β-N$_4$Si$_3$ [P6$_3$/m]; GGA-PBEsol; calculated maximum gap around the Fermi energy 4.114 eV; calculated energy gap between occupied and unoccupied states 4.114 eV [experimental value: N4Si3 (amorphous): band gap = 5.0 eV (approximate value)]
Sc$_2$Te$_3$ [R$\bar{3}$m]; LDA (remark: doubtful: it includes the strain energy of another functional's geometry); enthalpy of formation -1.2 eV per atom
HfS$_8$TaZr$_2$ [P3m1]; r²SCAN (remark: doubtful: it includes the strain energy of another functional's geometry); energy of mixing ΔE$_{mix}$ (reference states: HfZrS$_4$ and ZrTaS$_4$, both in space group P$\bar{3}$m1) 7.340 meV per atom
Cl$_4$MgNa$_2$ [Pbam], (100) face, film thickness 17.2 Å; GGA-PBEsol; surface energy γ 0.3 J m-2
AsAuBiBr [R3m], free-standing 2D crystal, layer count 2; revPBE+D3(BJ) (remark: doubtful); vacuum work function 5.3 eV
TiTaSi2 [Immm], (100) surface, 8.9 Å film; GGA-PBE; average nearest-neighbour interatomic distance 2.569 Å; distance between the top and bottom atomic planes of the slab 7.242 Å; minimum distance between any two atoms 2.530 Å
ordered GaTe$_{0.5}$Se$_{0.5}$ [P$\bar{6}$m2], neutral Te monovacancy, 32-atom host supercell, chemical potentials taken from the elemental phases; PET-OMAD-S+D3(BJ) (machine-learned potential); E$_f$ 2.1 eV
Al$_4$C$_3$Ga$_8$ [C2]; GGA-PBE; crystal density 3.943 g cm⁻³; average nearest-neighbour interatomic distance 2.089 Å; lattice parameter a 12.58 Å; lattice parameter b 7.596 Å; lattice constant c 7.317 Å; β angle of the conventional unit cell 122.3 °
ordered Mg$_{0.5}$Cd$_{0.5}$Al$_2$O$_4$ [F$\bar{4}$3m], neutral O monovacancy (next to 3 Al and 1 Cd), 28-site supercell; GGA-PBE; average outward breathing displacement of the defect's nearest neighbours -0.107 Å; largest host-atom relaxation distance 0.619 Å
3R-MoS$_2$ [R3m], free-standing 2D crystal, layer count 2; PBE+D3(BJ) (remark: doubtful); ionization energy 5.4 eV [experimental value: MoS2 (2H monolayer, P63/mmc): ionisation energy = 6.02 eV (monolayer, UPS)]
r-BN [R3m], sheet, 5 layers; PBE0@PBE (remark: doubtful); conduction band minimum below the vacuum level 0.5 eV [experimental value: BN (cubic, F-43m): electron affinity = -0.3 eV]
Sc3In2N5 [C2/m], (100) surface, 4.6 Å film; HSEsol; vacuum work function 5.4 eV
ordered Sn$_{0.25}$Si$_{0.75}$ [R3m], (11$\bar{2}$0) face, slab thickness 8.1 Å, H-passivated; HSE06@PBE; ionization energy 5.0 eV
rocksalt AgCl, (001) face, film thickness 21.8 Å; WC; calculated minimum direct energy gap 2.102 eV [experimental value: bulk AgCl (Fm-3m): smallest direct gap = 5.1 eV (roughly, at an unstated temperature, from the absorption edge)]
S$_4$VW [P$\bar{6}$m2]; GGA-PBE; mean density of states in a window of roughly ±0.4 eV centred on E$_F$ 0.270 states/eV per atom; spin polarisation in the vicinity of the Fermi level -23.03 %; largest on-site spin moment 0.920 Bohr magnetons
zincblende CdSe [F$\bar{4}$3m], (110) face, film thickness 4.3 Å; LDA; ionization energy 6.0 eV [experimental value: CdSe (phase not stated): ionisation energy = 6.62 eV (single crystal, (110) face, 1x1 surface)]
ordered SnPtSe$_{3.5}$S$_{0.5}$, free-standing 2D crystal; revPBE (remark: doubtful: it includes the strain energy of another functional's geometry); enthalpy of formation -0.3 eV per atom
wurtzite InN [P63mc], (10-10) surface, 12.3 Å film; GGA-PBEsol; conduction band minimum below the vacuum level 5.0 eV [experimental value: InN (P63mc): electron affinity = 5.7 eV]
corundum-type Ga$_2$O$_3$, (10$\bar{1}$1) face, film thickness 6.3 Å; HSE06@PBE; conduction band minimum below the vacuum level 4.9 eV [experimental value: Ga2O3 (β): electron affinity = 4 eV (bulk)]
AlCuTi$_2$ [Pmmm], neutral Ti-on-Cu antisite defect, 32-atom host supercell, chemical potentials taken from the elemental phases; GGA-PBE (remark: doubtful: it includes the strain energy of another functional's geometry); E$_f$ 1.0 eV
tetragonal C$_2$Gd, (110) face, film thickness 13.0 Å; r2SCAN+rVV10 (remark: not the ground state); calculated E$_{gap}$ 0.0 eV
Mo$_2$S$_8$VW [Pmm2]; PET-OMAD-S (machine-learned potential) (remark: doubtful: it includes the strain energy of another functional's geometry); enthalpy of formation -1.0 eV per atom
GaInS$_3$ [R3c], neutral Ga monovacancy, 40-atom host supercell, chemical potentials taken from the elemental phases; r²SCAN; E$_f$ 4.9 eV
HfZrCN [R3m], (11-20) surface, 8.1 Å film; GGA-PBE (remark: doubtful); mean density of states in a window of roughly ±0.2 eV centred on E$_F$ 0.279 states/eV per atom
ordered KCl$_{0.6}$Br$_{0.4}$ [Immm], (100) face, film thickness 6.7 Å; PET-OMat-S (machine-learned potential); surface energy γ 0.2 J m-2
SSnTe [P3m1]; r2SCAN+D3(BJ); mean density of states in a window of roughly ±0.2 eV centred on E$_F$ 0.225 states/eV per atom
FeNiSi$_2$ [P2$_1$], (100) face, film thickness 8.9 Å; GGA-PBE (remark: doubtful); vacuum work function 4.6 eV
ordered Hf$_{0.5}$Ti$_{0.5}$NbSi$_2$ [R3m], neutral Hf monovacancy, 32-site supercell; r²SCAN; average outward breathing displacement of the defect's nearest neighbours -0.138 Å; largest host-atom relaxation distance 0.152 Å
ordered Ge$_{0.2}$Si$_{0.8}$ [Imma], neutral Si-on-Ge antisite defect, Ge-rich limit, 30-atom supercell; PET-OMat-S (machine-learned potential); E$_f$ -0.1 eV
HfSi$_4$V [Amm2], (010) face, film thickness 3.6 Å; GGA-PBE; vacuum work function 4.5 eV
SiC [Pmma], P substituting for Si (next to 4 C), 1 in 16; r²SCAN; mean density of states in a window of roughly ±0.4 eV centred on E$_F$ 0.194 states/eV per atom
ordered NiGe$_{0.5}$Si$_{0.5}$ [Pmc2$_1$]; GGA-PBE (remark: doubtful: it includes the strain energy of another functional's geometry); enthalpy of formation -0.3 eV per atom